Simulation summary

Cl3 Sb1 [No. 173] by DFT (PBEsol) (remark: doubtful) => lattice parameter a 6.961 angstrom
Mo1 O12 Te1 W2 [No. 47], 1.5 GPa by DFT (PBEsol) => lattice parameter a 3.789 angstrom, b 7.572 angstrom, cell length c 7.576 angstrom, theoretical density 5.983 g/cc, avg. NN distance r_NN 1.891 angstrom, shortest Te–X distance (X in the first shell) 1.895 angstrom
Cu1 Si2 Zr1 [No. 129], biaxial ε_∥ = -2%, (001) plane by DFT (r2SCAN) => lattice parameter a 3.614 angstrom, cell length c 9.284 angstrom, theoretical density 5.778 g/cc, avg. NN distance r_NN 2.508 angstrom, shortest Cu–X distance (X in the first shell) 2.377 angstrom, maximum first-shell bond length around copper 2.555 angstrom
Cd3 Mg4 O7 [No. 44], -1% uniaxial strain parallel to [010] by DFT (r2SCAN) => lattice parameter a 3.335 angstrom, b 23.35 angstrom, cell length c 4.874 angstrom, theoretical density 4.781 g/cc, avg. NN distance r_NN 2.016 angstrom, shortest Cd–X distance (X in the first shell) 2.192 angstrom
Cd1 Pt2 Sr2 [No. 71] by DFT (r2SCAN) => lattice parameter a 4.547 angstrom, b 5.995 angstrom, cell length c 9.168 angstrom, theoretical density 9.007 g/cc, avg. NN distance r_NN 2.925 angstrom, shortest Pt–X distance (X in the first shell) 2.711 angstrom [experiment: a = 4.56, b = 5.935, c = 9.187 Å (293 K, diffraction, on the paper's own axes)]
In1 Ni4 Si12 Tb7 [No. 83] by DFT (PBE) => lattice parameter a 10.10 angstrom, cell length c 4.152 angstrom
L11 PtPd, biaxial ε_∥ = -3%, (0001) plane by DFT (PBEsol) => lattice parameter a 2.664 angstrom, cell length c 13.97 angstrom, theoretical density 17.49 g/cc, avg. NN distance r_NN 2.664 angstrom, shortest Pt–X distance (X in the first shell) 2.664 angstrom, maximum first-shell bond length around platinum 2.791 angstrom
rutile VO2 [No. 136], FM spin arrangement by DFT (PBE) => lattice parameter a 4.586 angstrom, cell length c 2.840 angstrom, theoretical density 4.612 g/cc, avg. NN distance r_NN 1.923 angstrom [experiment: VO2 (C4 (rutile type), P42/mnm): density = 4.65 g/cm³; VO2 (rutile R, P42/mnm): a = 4.55, c = 2.86 Å (high-temperature phase)]
TiMo3CN3 [P3m1], -0.8% biaxial strain in the (0001) plane by DFT (r2SCAN) => lattice parameter a 2.853 angstrom, cell length c 11.26 angstrom, theoretical density 8.159 g/cc, avg. NN distance r_NN 2.150 angstrom, shortest Mo–X distance (X in the first shell) 2.130 angstrom, maximum first-shell bond length around molybdenum 2.244 angstrom
Co1 Fe3 Ni2 [No. 12], +2% uniaxial strain parallel to [001] by DFT (PBE) => lattice parameter a 7.871 angstrom, b 3.552 angstrom, cell length c 5.104 angstrom, theoretical density 8.362 g/cc, avg. NN distance r_NN 2.495 angstrom, shortest Ni–X distance (X in the first shell) 2.496 angstrom
P [No. 64], biaxial ε_∥ = +0.8%, (010) plane by PBE+D3(BJ) => lattice parameter a 3.354 angstrom, b 10.18 angstrom, cell length c 4.197 angstrom, theoretical density 2.872 g/cc, avg. NN distance r_NN 2.240 angstrom, shortest P–X distance (X in the first shell) 2.240 angstrom [experiment: P (orthorhombic black phosphorus (A17), Cmce): a = 3.316, b = 10.484, c = 4.379 Å (Cmce setting, X-ray diffraction, on the paper's own axes); unstrained P (black, orthorhombic, Cmce): density = 2.69 g/cm³ (295 K)]
S5 Se1 Sn6 [No. 38], 1 GPa by DFT (PBEsol) => lattice parameter a 12.14 angstrom, b 4.045 angstrom, cell length c 11.22 angstrom, theoretical density 5.732 g/cc, avg. NN distance r_NN 2.611 angstrom, shortest Se–X distance (X in the first shell) 2.724 angstrom
Mg1 O5 Si1 Sn1 [No. 38], +1.6% uniaxial strain parallel to [001] by DFT (r2SCAN) => lattice parameter a 9.809 angstrom, b 3.669 angstrom, cell length c 9.914 angstrom, theoretical density 4.674 g/cc, avg. NN distance r_NN 1.869 angstrom, shortest Si–X distance (X in the first shell) 1.689 angstrom
Al5 Gd3 O14 Sn1 [No. 150] by PBE+U => lattice parameter a 8.044 angstrom, cell length c 5.047 angstrom
Fe2 Ni4 Pd1 Pt1 [No. 38] by DFT (PBEsol) => lattice parameter a 3.611 angstrom, b 7.223 angstrom, cell length c 7.295 angstrom, theoretical density 11.31 g/cc, avg. NN distance r_NN 2.480 angstrom, shortest Fe–X distance (X in the first shell) 2.458 angstrom
ZrTiO4 [Cmmm], +3% uniaxial strain along [001] by DFT (LDA) => lattice parameter a 6.505 angstrom, b 6.601 angstrom, cell length c 3.178 angstrom, theoretical density 4.943 g/cc, avg. NN distance r_NN 1.974 angstrom, shortest Zr–X distance (X in the first shell) 2.074 angstrom [experiment: unstrained ZrTiO4 (orthorhombic, Pbcn): density = 5.15 g/cm³ (theoretical density from unit cell)]
Ge4 S3 Sn4 Te9 [No. 1], -4.5% uniaxial strain parallel to [100] by rVV10 => lattice parameter a 7.422 angstrom, b 8.124 angstrom, cell length c 10.85 angstrom, theoretical density 5.220 g/cc, avg. NN distance r_NN 2.571 angstrom, shortest S–X distance (X in the first shell) 2.272 angstrom
Ba2 O6 Ti1 Zr1 [No. 123], 8 GPa by DFT (PBEsol) => lattice parameter a 4.041 angstrom, cell length c 8.016 angstrom, theoretical density 6.466 g/cc, avg. NN distance r_NN 2.143 angstrom, shortest Ba–X distance (X in the first shell) 2.792 angstrom, maximum first-shell bond length around barium 2.900 angstrom
In3 Na1 [No. 221] by DFT (PBEsol) => lattice parameter a 4.605 angstrom, theoretical density 6.250 g/cc, avg. NN distance r_NN 3.256 angstrom
Ta2CoC2 [P4/mnc] by DFT (PBE) => lattice parameter a 5.798 angstrom, cell length c 6.304 angstrom
Pb2 S6 Ti1 V1 [No. 25], biaxial ε_∥ = -0.8%, (001) plane by DFT (LDA) => lattice parameter a 4.584 angstrom, b 9.098 angstrom, cell length c 5.132 angstrom, theoretical density 5.474 g/cc, avg. NN distance r_NN 2.336 angstrom, shortest V–X distance (X in the first shell) 2.058 angstrom
ordered W0.5Mo0.5N [No. 156], biaxial ε_∥ = +1.5%, (0001) plane by DFT (PBE) => lattice parameter a 5.824 angstrom, cell length c 5.674 angstrom, theoretical density 12.27 g/cc, avg. NN distance r_NN 2.170 angstrom, shortest N–X distance (X in the first shell) 2.150 angstrom, maximum first-shell bond length around nitrogen 2.250 angstrom
Pr2CuO4 [I4/mmm] by DFT (PBEsol) => lattice parameter a 3.910 angstrom, cell length c 11.71 angstrom, theoretical density 7.594 g/cc, avg. NN distance r_NN 2.158 angstrom [experiment: a = 3.948 Å (T', single crystal)]
Ag2 Bi1 Li4 Sb1 [No. 129] by DFT (PBEsol) => lattice parameter a 4.333 angstrom, cell length c 15.11 angstrom, theoretical density 6.723 g/cc, avg. NN distance r_NN 2.862 angstrom, shortest Bi–X distance (X in the first shell) 2.906 angstrom, maximum first-shell bond length around bismuth 3.064 angstrom
vacancy-ordered double perovskite Cs2TeCl6 by DFT (PBEsol) => lattice parameter a 10.44 angstrom, theoretical density 3.538 g/cc, avg. NN distance r_NN 2.800 angstrom, shortest Cs–X distance (X in the first shell) 3.692 angstrom, maximum first-shell bond length around cesium 3.692 angstrom [experiment: a = 10.467 Å (single crystal, 293 K, single-crystal X-ray diffraction), density = 3.5 g/cm³ (K2PtCl6 type, 298 K, pycnometry in CCl4)]
Hf5NbCN5 [P3m1] by DFT (PBE) => lattice parameter a 3.216 angstrom, cell length c 15.69 angstrom, theoretical density 12.61 g/cc, avg. NN distance r_NN 2.261 angstrom, shortest Nb–X distance (X in the first shell) 2.258 angstrom, maximum first-shell bond length around niobium 2.261 angstrom
AlIn3O6 [R3], -1.6% biaxial strain in the (0001) plane by DFT (PBE) => lattice parameter a 5.298 angstrom, cell length c 14.45 angstrom, theoretical density 6.629 g/cc, avg. NN distance r_NN 2.003 angstrom, shortest Al–X distance (X in the first shell) 1.923 angstrom, maximum first-shell bond length around aluminum 1.995 angstrom
Co1 O9 Ru2 Sr3 [No. 2] by PBE+U => lattice parameter a 5.696 angstrom, b 5.701 angstrom, cell length c 13.67 angstrom
Fe1 Hg1 O2 [No. 70] by PBE+U => lattice parameter a 9.272 angstrom, b 9.289 angstrom, cell length c 9.629 angstrom
Ag2 F5 Ni1 [No. 15] by PBE+U => lattice parameter a 11.30 angstrom, b 5.475 angstrom, cell length c 7.529 angstrom, conventional-cell β 109.5 deg
B2 C3 Fe3 Sm3 [No. 194] by DFT (PBE) => lattice parameter a 3.504 angstrom, cell length c 29.57 angstrom
Ga1 Li2 Mn3 O8 [No. 166], 8 GPa by DFT (r2SCAN) => lattice parameter a 5.610 angstrom, cell length c 14.12 angstrom, theoretical density 4.872 g/cc, avg. NN distance r_NN 1.890 angstrom, shortest Ga–X distance (X in the first shell) 1.959 angstrom, maximum first-shell bond length around gallium 1.959 angstrom